## L12 trinickel aluminide
LDA results
remark: doubtful
volume: 11 Å³/atom

## monoclinic gallium orthoniobate [C2/m], (001) plane strained biaxially by +4.5%
MACE-MPA-0 (machine-learned potential) results
volume: 14 Å³/atom
experiment: unstrained GaNbO4 (C2): volume = 12.59 Å³/atom (diffraction)

## monoclinic Pd3PtP [C2/m], (001) plane strained biaxially by +2%
r2SCAN results
volume: 16 Å³/atom

## Zr6GeP2 [P-62m]
r2SCAN results
volume: 19 Å³/atom

## tetragonal GaIr2Ti [I4/mmm]
PBEsol results
volume: 14 Å³/atom

## LiCd2GaS4 [I-4], +4.5% biaxial strain in the (001) plane
PBEsol results
volume: 23 Å³/atom

## cubic RuLiSrBaO6 [F-43m]
r2SCAN results
volume: 12 Å³/atom

## triclinic ScInBrI3 [P1]
rVV10 results
remark: doubtful: it relaxed to a cell whose proportions differ from the given one's by over 8%
volume: 39 Å³/atom